First-principles data

DFT-PBEsol run on orthorhombic ordered LaNiAs₀.₅Sb₀.₅ in Amm2, #38 finished: volume per atom = 21 Å^3/atom
DFT-PBEsol run on tetragonal AgCuAl₄ in P4/mmm, #123 (remark: without LO-TO splitting) finished: highest phonon wavenumber at q = 0 (without LO–TO splitting) = 316 cm⁻¹
r2SCAN+D3(BJ) run on CO2 in P42/mnm, at 2 GPa finished: volume per atom = 12 Å^3/atom; vs expt.: CO2 (Pa-3) at ambient pressure: volume = 14.82 Å³/atom (150 K, diffraction)
r2SCAN+D3(BJ) run on trigonal Ti₃Se₂Te₄ in P3̄m1, #164 finished: formation enthalpy = -1.0 eV per atom